[r2SCAN] rhombohedral CaMnF6 (R-3), (0001)-plane biaxial strain: +0.5% (remark: doubtful: it relaxed to a cell whose proportions differ from the given one's by over 8%): net magnetization = 0.38 Bohr magnetons per atom
[PBEsol] Cs2HgPo2 (C2/m), +1.5% uniaxial strain along [001], other dimensions held: strain energy per atom = 0.702 meV atom⁻¹, axial stress under uniaxial loading (tensile positive) = 0.256 GPa
[rev-vdW-DF2] hexagonal Zr3Ti3MgSe2 (P-62m): E_form = -0.53 eV/atom
[PET-OMat-S (machine-learned potential)] orthorhombic RbSc2Cl7 (Cmmm), (001)-plane biaxial strain: +3%: volume per atom = 28.4 Å³/atom
[PBEsol] CsRbK2I4 (P2/m) (remark: without LO-TO splitting): highest optical phonon frequency at Γ = 112 cm-1
[PET-OMat-S (machine-learned potential)] antiperovskite Co3PdN: longitudinal wave speed cL in a polycrystal = 5.930 km/s, S-wave velocity of the polycrystalline material = 3.120 km/s, Debye temperature from elastic wave velocities = 467.7 K
[rigid-ion Morse (force field)] orthorhombic TiSiO4 (C2221): bulk modulus B0 = 108 GPa
[MACE-MPA-0 (machine-learned potential)] B4NPAs2 (Pm): E_form = -0.06 eV/atom
[PBEsol+D3(BJ)] orthorhombic InGa3Al2P6 (C222) (remark: doubtful: it includes the strain energy of another functional's geometry): E_form = -0.36 eV/atom
[r2SCAN] LuRhPtAu (Pmmm): volume per atom = 16.9 Å³/atom
[mTASK] chalcopyrite ZnSnN2 (I-42d): calculated smallest valence-to-conduction band gap at the same k-point = 0.752 eV
[TASK] rhombohedral Ga2Al3PAs4 (R3m): direction-averaged hole mass mh (harmonic mean) = 0.260 m_e
[r2SCAN] tetragonal CaRh2GaSi (I4mm), under 5 GPa: DOS near EF (about ±0.2 eV) = 0.388 states/eV per atom
[PET-OMAD-S (machine-learned potential)] Mg2LuAs2 (P-3m1) (remark: without LO-TO splitting): highest optical phonon frequency at Γ = 268 cm-1
[r2SCAN] orthorhombic TiS2 (Pbcn): volume per atom = 19.2 Å³/atom [observed: TiS2 (C2/m): volume 39.12 Å³/atom (diffraction)]
[HSE06] tetragonal Hf5Pt3 (P-4m2): DOS near EF (about ±0.2 eV) = 0.526 states/eV per atom, GH = 67.79 GPa, Young's modulus (Voigt–Reuss–Hill average) = 179.0 GPa, elastic constant C11 = 251.6 GPa, elastic constant C12 = 124.7 GPa, elastic constant C13 = 101.0 GPa
[r2SCAN] hexagonal TiSe (P-6m2): DOS near EF (about ±0.2 eV) = 0.194 states/eV per atom, Fermi-surface average of vF = 2.236 10⁵ m/s, GH = 86.60 GPa, Young's modulus (Voigt–Reuss–Hill average) = 210.5 GPa, elastic constant C11 = 194.3 GPa, elastic constant C12 = 69.26 GPa
[r2SCAN] hexagonal SrGaSi (P-6m2): a-axis lattice constant = 4.178 Å, cell length c = 4.736 Å, ρ = 4.300 g/cm^3, mean nearest-neighbor separation = 2.735 Å, Sr–neighbour distance averaged over the 12 closest atoms = 3.380 Å
[r2SCAN] trigonal KNaSbH (P3m1): volume per atom = 29.3 Å³/atom
[PET-OMat-S (machine-learned potential)] monoclinic Ta5Co (C2/m): volume per atom = 17.0 Å³/atom
[HSE06] KAgSe (P4/nmm), +3.6% shear strain between [001] and [110]: calculated smallest valence-to-conduction band gap at the same k-point = 1.365 eV, strain energy per atom = 1.406 meV atom⁻¹, shear stress σs = 0.472 GPa
[HISS] CsCl-type VRu, +4.5% [111] uniaxial strain: calculated VBM–CBM gap = 0.00 eV [observed: unstrained VRu (CsCl type, Pm-3m): band gap 0 eV (a metal, no gap)]
[HSE06] monoclinic PbCd5Se6 (C2/m): calculated VBM–CBM gap = 0.60 eV
[r²SCAN+D3(BJ)-ATM] rhombohedral BaCaBiSbO6 (R3): average electron effective mass = 0.48 m_e
[r2SCAN] tetragonal CaCu3Si (I4mm), in the unit cell of CaPt3Si: basal-plane resistivity due to electron-phonon scattering at 300 K = 27.84 μΩ·cm, ρc (phonon-limited, 300 K) = 24.16 μΩ·cm, electron-phonon coupling constant λ = 0.693, electronic mean free path ℓ at 300 K = 4.635 nm
[HSE06] monoclinic RbNaZnO2 (C2/c), in the unit cell of KNaZnO2: mean nearest-neighbor separation = 2.205 Å, mean Rb-site bond distance (CN = 10) = 2.992 Å
[HSE06] monoclinic SrTiF5 (C2/c): lowest optical-branch frequency at the BZ center (negative for an imaginary mode) = 50.08 cm-1
[r²SCAN+SOC] tetragonal GaGe2Bi (I-42d), in the unit cell of GaGe2Sb: DOS near EF (about ±0.2 eV) = 0.061 states/eV per atom
[BEEF-vdW] cubic ZrRuNiGa (F-43m): E_form = -0.50 eV/atom
[r2SCAN] LiHgBiF6 (P3), +1% uniaxial strain along [0001]: a-axis lattice constant = 5.765 Å, cell length c = 3.829 Å, ρ = 7.993 g/cm^3, mean nearest-neighbor separation = 2.166 Å, shortest F–X distance (X in the first shell) = 2.086 Å, longest F bond length in the first coordination shell = 2.496 Å
[r2SCAN] orthorhombic Ba4Pd4TeSe3 (Imm2): maximum zone-centre vibrational frequency of the computational cell = 168.9 cm-1, mixing enthalpy with respect to P63/mmc BaPdTe and P63/mmc BaPdSe = 7.585 meV atom⁻¹
[TPSSh] trigonal Cs3HF2 (P-3m1): calculated smallest valence-to-conduction band gap at the same k-point = 4.674 eV